SiGe [P21/m] (+2% biaxial strain in the (001) plane) was studied in r2SCAN, where its volume equals 22.1 Å³/atom.
Within r²SCAN+D3(BJ), Mo3NbS5Se3 [No. 156] is found to have a volume of 19.2 Å³/atom.
Within LDA, Zr3VC4 [Pm-3m] (+2% biaxial strain in the (110) plane) is found to have a volume of 11.9 Å³/atom.
Within r2SCAN, rock-salt NbC [Fm-3m] is found to have a volume of 11.4 Å³/atom. Experimentally, it has a volume of 11.16 Å³/atom (diffraction).
alpha-Si3N4 (uniaxially strained by +0.5% along [1-100]) was studied in PBEsol, where its volume equals 10.6 Å³/atom. As measured, unstrained Si3N4 (P31c) has a volume of 10.49 Å³/atom (diffraction).
Within PBE+U, Cu2CrNb2O8 [No. 15] is found to have a volume of 11.4 Å³/atom.
Within MACE-MPA-0 (machine-learned potential), PtNi4Al5 [No. 123] is found to have a volume of 12.5 Å³/atom.
Ge3Si3N8 [R3] (+2.25% biaxial strain in the (0001) plane) was studied in LDA, where its volume equals 10.5 Å³/atom.
Y2OTe2 [No. 187] was studied in SevenNet-0+D3(BJ) (machine-learned potential), where its volume equals 27.0 Å³/atom.
fcc Fe was studied in MACE-MPA-0 (machine-learned potential) (remark: not the ground state), where its volume equals 10.3 Å³/atom. In the lab, Fe (Fm-3m) shows a volume of 11.58 Å³/atom (diffraction).
Y2ScAlN4 [Pmm2] was studied in LDA, where its volume equals 13.8 Å³/atom.
Within PBEsol, Ba2LaTaO6 [No. 12] is found to have a volume of 15.8 Å³/atom.
ZrSe2 [P-3m1] was studied in rev-vdW-DF2, where its volume equals 25.1 Å³/atom.
Within MACE-MPA-0+D3(BJ) (machine-learned potential), Ge7Si [P3m1] is found to have a volume of 22.5 Å³/atom.
MgCdZn2O4 [P3m1] (at 8 GPa) was studied in LDA, where its volume equals 11.8 Å³/atom.
La2LuAlO6 [R-3] was studied in SevenNet-0+D3(BJ) (machine-learned potential), where its volume equals 12.7 Å³/atom.
BaCaZr2O6 [P4/mmm] was studied in PET-OMAD-S (machine-learned potential), where its volume equals 14.2 Å³/atom.
Within Tersoff (force field), orthorhombic tridymite (SiO2) [No. 20] is found to have a volume of 15.7 Å³/atom. In experiments on it, the volume is 15.08 Å³/atom (diffraction).
SrCdAsBr [Pmm2] was studied in PET-MAD-S 1.6 (machine-learned potential), where its volume equals 31.3 Å³/atom.
Within PET-MAD-S 1.6+D3(BJ) (machine-learned potential), Al7N2P3As2 [Cm] is found to have a volume of 17.3 Å³/atom.
ordered Sn0.5Ge0.5O2 [No. 31] (uniaxially strained by +1.5% along [100]) was studied in MACE-MPA-0+D3(BJ) (machine-learned potential), where its volume equals 11.0 Å³/atom.
rocksalt ZrP (external pressure of 7.5 GPa) was studied in PET-OMAD-S (machine-learned potential), where its volume equals 17.1 Å³/atom. In the lab, ZrP (Fm-3m) at ambient pressure shows a volume of 18.30 Å³/atom (diffraction).
Within PBE+D3(BJ), Hf3ZrS5Se3 [Pm] (+3% uniaxial strain along [100]) is found to have a volume of 23.0 Å³/atom.
Within PBEsol, CuS [No. 131] (+3% (001) biaxial strain) is found to have a volume of 18.0 Å³/atom. As measured, unstrained CuS (P63/mmc) has a volume of 17.01 Å³/atom (diffraction).